HSE06 hybrid DFT predicts that orthorhombic Hg3ZnSTe3 [No. 38] has a computed VBM–CBM gap of 0.2 eV.
v2-sregTM predicts that hexagonal Y2Ni2Te [No. 187] (biaxially strained by +2% in the (0001) plane) has a mean density of states in a window of roughly ±0.2 eV centred on EF of 1.159 states/eV per atom.
r2SCAN meta-GGA gives BiAlO3 [P4mm] (at 10 GPa) an atomic volume of 10 Å³ per atom.
HSE06 hybrid DFT gives tetragonal CaPt2SiGe [No. 107] a mean density of states in a window of roughly ±0.2 eV centred on EF of 0.407 states/eV per atom, an elastic tensor component C11 of 170.5 GPa, an elastic tensor component C12 of 51.20 GPa, an elastic tensor component C13 of 103.2 GPa, an elastic tensor component C33 of 186.6 GPa and an elastic tensor component C44 of 48.26 GPa.
HSE06 hybrid DFT gives tetragonal Nb3Fe2Pd [No. 123] (remark: doubtful) an atomic volume of 16 Å³ per atom.
HISS predicts that monoclinic BaCo2Cu [No. 8] (remark: doubtful) has an atomic volume of 24 Å³ per atom.
r2SCAN meta-GGA predicts that Cs2TlVSe4 [I-42m] (-1.5% uniaxial strain along [110]) (remark: without LO-TO splitting) has a highest optical phonon frequency at Γ of 380 cm^-1.
DFT (PBEsol) predicts that orthorhombic rubidium iodate (RbIO3) [No. 31] has an average high-frequency dielectric constant of 3.930 and a zero-frequency electronic refractive index (directional average) of 1.982.
PET-OMat-S (machine-learned potential) gives hexagonal SrIr3Ga2 [No. 191] a bulk modulus K of 149 GPa.
r2SCAN+D3(BJ) predicts that Sr2OsO6 [P-3] has a computed VBM–CBM gap of 1.2 eV.
rSCAN predicts that tetragonal NbMo5Pt2 [No. 115] (remark: doubtful: it includes the strain energy of another functional's geometry) has a ΔHf of -0.2 eV atom⁻¹.
PBEsol+DMFT predicts that V4SnC2Se [P-6m2] has a largest long-lived d-shell local moment in the paramagnetic state of 0.243 Bohr magnetons, an instantaneous d-shell moment (maximum over sites) of 1.840 Bohr magnetons and an effective mass enhancement of 1.330.
r2SCAN meta-GGA gives hexagonal Ti3IrGa5 [No. 189] (constrained to the Zr3IrGa5 lattice) a mean NN distance of 2.583 Å and a mean Ti-site bond distance (CN = 15) of 3.123 Å.
PET-MAD-S 1.6 (machine-learned potential) gives rhombohedral RbLi2As [No. 166] a bulk modulus K of 20 GPa.
r2SCAN meta-GGA predicts that rhombohedral Li3AuSe2 [No. 167] has a ΔHf of -1.1 eV atom⁻¹.
r2SCAN meta-GGA predicts that perovskite potassium tantalum oxide (uniaxial [110] strain of +1%) has an atomic volume of 13 Å³ per atom. Measurements on unstrained KTaO3 (Pm-3m) find a volume of 12.69 Å³/atom (298 K, diffraction).
DFT (PBEsol) predicts that tetragonal Sc3TiAu4 [No. 123] (remark: without LO-TO splitting) has a highest optical phonon frequency at Γ of 251 cm^-1.
vdW-DF3-opt1 gives ullmannite-type IrBiS a ΔHf of -0.3 eV atom⁻¹.
HSE06 hybrid DFT gives tetragonal Mg5ZnO6 [No. 123] ((001) in-plane biaxial strain of +3%, no out-of-plane cell relaxation) a computed minimum direct band gap of 5.050 eV.
DFT (PBEsol) predicts that orthorhombic Rb2K2Sr3CaP4 [No. 42] has a computed VBM–CBM gap of 1.1 eV.
vdW-DF3-opt1 predicts that trigonal HfNbRu2N4 [No. 156] has a mean density of states in a window of roughly ±0.2 eV centred on EF of 0.441 states/eV per atom.
DFT (PBEsol) gives trigonal Mg2HgZn5Se8 [No. 156] (uniaxial [11-20] strain of +1.5%) an atomic volume of 24 Å³ per atom.
DFT (PBEsol) gives tetragonal Ni2CuIn [No. 123] an elastic tensor component C13 of 142.2 GPa, an elastic tensor component C33 of 215.0 GPa, an elastic tensor component C44 of 105.9 GPa, an isotropically averaged Drude plasma energy of 4.413 eV, a basal-plane Drude plasma energy ħω_p of 3.816 eV and a ħω_p,c of 5.413 eV.
DFT-LDA predicts that tetragonal Ag2RhCu [No. 99] has a computed VBM–CBM gap of 0.0 eV.
DFT (PBEsol) predicts that ScGa2Al2N5 [R3m] (-1% biaxial strain in the (0001) plane) (remark: without LO-TO splitting) has a highest optical phonon frequency at Γ of 791 cm^-1.
r2SCAN+rVV10 predicts that rhombohedral Ta2V3Ni [No. 166] has an atomic volume of 14 Å³ per atom.
DFT (PBEsol) gives tetragonal NaAlSnTe4 [No. 82] a G_VRH of 5.69 GPa, a modulus of elasticity (Hill average) of 15.11 GPa, an elastic tensor component C11 of 27.43 GPa, an elastic tensor component C12 of 8.15 GPa, an elastic tensor component C13 of 12.82 GPa and an elastic tensor component C33 of 14.66 GPa.
MACE-MPA-0 (machine-learned potential) gives orthorhombic SrCdO2 [No. 62] a ΔHf of -2.0 eV atom⁻¹.
r2SCAN meta-GGA gives tetragonal Au5Cu [No. 123] a ρλ figure of merit for c-axis transport of 9.261 10⁻¹⁶ Ω m².
r2SCAN meta-GGA predicts that MgNaN [Ama2] (remark: doubtful) has a ΔHf of -0.1 eV atom⁻¹.
PET-MAD-S 1.6 (machine-learned potential) predicts that rhombohedral RuW2N3 [No. 155] (remark: without LO-TO splitting) has a highest optical phonon frequency at Γ of 616 cm^-1.
B3PW91 gives rhombohedral CdTlAs3O6 [No. 146] a computed minimum direct band gap of 4.418 eV.